DFT results

According to GGA-PBEsol, CoPt2NiSi4 (Pm) (biaxially strained by -1% in the (010) plane) has a computed band gap of 0.0 eV.
According to GGA-PBEsol, a 2D slab of PtS2 has an electron effective mass m* of 0.37 m_e.
According to GGA-PBEsol, In2O3 (Pnma) (remark: doubtful: it includes the strain energy of another functional's geometry) has an energy difference ΔE with respect to the Ia-3 phase of 216.8 meV/atom.
At the PBE+D3(BJ) level, Li2GeTeO6 (R3) (biaxially strained by -1.5% in the (11-20) plane) shows an electron effective mass m* of 0.54 m_e.
At the PET-MAD-S 1.6 (machine-learned potential) level, Re3B (Cmcm) shows a cell volume per atom of 12 Å³/atom. Experimentally, Re3B (Cmcm) has a volume of 12.21 Å³/atom (diffraction).
According to DFT-LDA, NbMo (I4_1/amd) has a computed band gap of 0.0 eV.
At the PBE+U level, Mn2SO4F2 (C2/c) shows a net spin moment of 0.0 μB per atom.
According to PBE+D3, Se (P3_121) (P = 1.5 GPa) has a softest optical mode frequency at q = 0 (negative if unstable) of 130.8 cm⁻¹.